First-principles data

| Crystal | Space group | Method | Remark | Result | experiment |
|---|---|---|---|---|---|
| InAlP2 | P-6m2 | MACE-MPA-0 (machine-learned potential) | - | V/N 22.5 Å3/atom | - |
| wurtzite CdSe | P63mc | PBE | - | G$_H$ 14.90 GPa; Hill Young's modulus E$_H$ 40.30 GPa; stiffness matrix element C11 66.51 GPa; stiffness matrix element C12 37.93 GPa; stiffness matrix element C13 31.17 GPa | shear modulus 15.3 GPa, Young's modulus 42 GPa, C11 74.9 GPa (single crystal, 300 K), C12 45.2 GPa (hexagonal, single crystal, constant electric field), C13 38.9 GPa (hexagonal, single crystal, 298 K) |
| MoNbS$_2$Se$_2$ | P3m1, trigonal | PBE+D3(BJ) | - | bulk modulus 56 GPa | - |
| GeBiSb$_3$Te$_7$ | P3m1, trigonal | PBE0@PBE | doubtful: the step to a band edge, which was taken from another method's bands, may not hold here | computed smallest valence-to-conduction band gap at the same k-point 1.155 eV | - |